With SevenNet-l3i5 (machine-learned potential), we obtain for Ti₃MoCo₂Cu₂ (No. 99) an average volume per atom of 13.7 A^3/atom.

With DFT-PBEsol, we obtain for Ta₃WGe₃ (No. 160) a theoretical band-gap energy of 0.00 eV.

Calculations on Ga6N2P3Sb (Pm) with DFT-r2SCAN yield a density ρ of 5.068 g/cm³, a mean nearest-neighbour (NN) spacing of 2.163 Å, a cell length a of 5.222 Å, a unit cell dimension b of 3.667 Å, a lattice parameter c of 11.31 Å and a ∠(a, c) of the conventional cell of 90.27 °.

Calculations on SnY₄S₇ (No. 164) with SCAN+rVV10 yield a heat of formation of -2.03 eV atom⁻¹.

In the lab, unstrained WO2 (P21/c) shows a volume of 11.09 Å³/atom (diffraction). With DFT-PBEsol, we obtain for rutile WO₂ (No. 136) (+1% biaxial strain in the (100) plane) an average volume per atom of 11.0 A^3/atom.

With DFT-r2SCAN, we obtain for Pb2CoTeO6 (R-3) a net magnetic moment μ of 0.30 μ_B/atom.

Calculations on IrCo₃Pt (No. 160) with DFT-PBEsol yield a heat of formation of 0.05 eV atom⁻¹.

With DFT-HSE06, we obtain for Sc₄As₂Se₃ (No. 12) an average As-site bond length (4 nearest neighbors) of 2.623 Å.

Calculations on LaTa₂Ge₂ (No. 139) with DFT-r2SCAN yield a cell length a of 4.115 Å, a lattice parameter c of 12.22 Å, a density ρ of 10.37 g/cm³, a mean nearest-neighbour (NN) spacing of 2.771 Å, a distance from lanthanum to the closest atom in its first coordination shell of 3.195 Å and a longest La–X distance (X = first-shell neighbor) of 3.195 Å.

With mBEEF, we obtain for InRhCo₂C (No. 123) (remark: doubtful: it includes the strain energy of another functional's geometry) a heat of formation of 0.05 eV atom⁻¹.

With PET-OMat-S (machine-learned potential), we obtain for VSe (No. 62) a heat of formation of -0.54 eV atom⁻¹.

Calculations on Ta₃TiW₂Pt₂ (No. 107) with DFT-r2SCAN yield a density ρ of 16.97 g/cm³, a mean nearest-neighbour (NN) spacing of 2.764 Å, a cell length a of 4.608 Å, a lattice parameter c of 12.43 Å and an average W-site bond length (14 nearest neighbors) of 2.951 Å.

Calculations on Mg5RhCu (P4/mmm) with AM05 yield a DOS near EF (about ±0.2 eV) of 0.404 states/eV per atom.

Calculations on C₃Si (No. 51) (+3% biaxial strain in the (001) plane) with DFT-r2SCAN yield an average volume per atom of 8.4 A^3/atom.

Calculations on Rh₅Cu₂ (No. 71) (-1.2% uniaxial strain along [001]) with r2SCAN+D3(BJ)-ATM (remark: doubtful: the average over energy may be far from the value at the Fermi level itself, and can even change the other way) yield a DOS near EF (about ±0.2 eV) of 1.256 states/eV per atom.

Calculations on PdGeS₂Se (No. 12) with rev-vdW-DF2 yield an average volume per atom of 22.5 A^3/atom.

Calculations on LiLuS₂ (No. 166) with DFT-r2SCAN yield an average volume per atom of 19.4 A^3/atom.

Calculations on C₂H₈N₄O₃ (No. 14) (at 0.5 GPa) with rVV10 (remark: without LO-TO splitting) yield a highest optical phonon frequency at Γ of 3402 1/cm.

Calculations on stannite Ag₂ZnSiSe₄ (No. 121) (-0.5% biaxial strain in the (001) plane) with DFT-PBEsol yield a strain-induced change in total energy of 0.255 meV/atom and an average in-plane stress (σxx + σyy)/2 (tensile > 0) of -0.283 GPa.

Calculations on BaSrHfS₄ (No. 65) (+1% biaxial strain in the (001) plane) with DFT-HSE06 yield a theoretical band-gap energy of 1.56 eV.

With DFT-r2SCAN, we obtain for In₂AlP₂As (No. 8) (on the lattice of In2GaP2As) a theoretical band-gap energy of 1.38 eV.

Calculations on AgSe (No. 87) (+2.4% uniaxial strain along [001]) with DFT-r2SCAN yield a ⟨ε⊥⟩ of -0.778 %.

With MACE-MPA-0 (machine-learned potential), we obtain for Ba₃ScTi₂O₉ (No. 164) a VRH shear modulus G of 75.26 GPa, an isotropic Young's modulus in the Voigt–Reuss–Hill (VRH) scheme of 191.0 GPa, an elastic stiffness c11 of 245.5 GPa, an elastic stiffness c12 of 90.44 GPa, an elastic stiffness c13 of 83.51 GPa and an elastic stiffness c33 of 233.7 GPa.

Calculations on CoAu2CuSn2 (C2/m) with DFT (LDA) yield a net magnetic moment μ of 0.00 μ_B/atom.

Calculations on W2MoCo2Ni7 (C2/m) (-4.5% biaxial strain in the (010) plane, other dimensions held) with DFT-HSE06 yield a DOS near EF (about ±0.4 eV) of 0.548 states/eV per atom.

With DFT-PBEsol, we obtain for CsZn₂I₅ (No. 5) (remark: doubtful) a hole eff. mass (directional harmonic avg.) of 0.805 m0.

Calculations on Sc₂GeSe (No. 156) with DFT-PBEsol yield a DOS near EF (about ±0.2 eV) of 0.572 states/eV per atom.

Calculations on Sr₄As₂ClBr (No. 1) with MACE-MPA-0 (machine-learned potential) yield a K0 of 28 GPa.

With DFT-PBEsol, we obtain for InAlAs2 (P3m1) (-3% biaxial strain in the (11-20) plane, other dimensions held) (remark: without LO-TO splitting) a highest optical phonon frequency at Γ of 369 1/cm.

Measurements on Ba2CuSi2O7 (P-421m) find a volume of 15.19 Å³/atom (diffraction). Calculations on Ba₂CuSi₂O₇ (No. 113) with DFT-PBEsol yield an average volume per atom of 15.1 A^3/atom.

With rMGGAC, we obtain for Cs₂Ge₂Se₅ (No. 14) (remark: doubtful) a me* of 0.75 m0.

Calculations on Mn2AlIn (P4/mmm) with SevenNet-0 (machine-learned potential) yield a heat of formation of 0.03 eV atom⁻¹.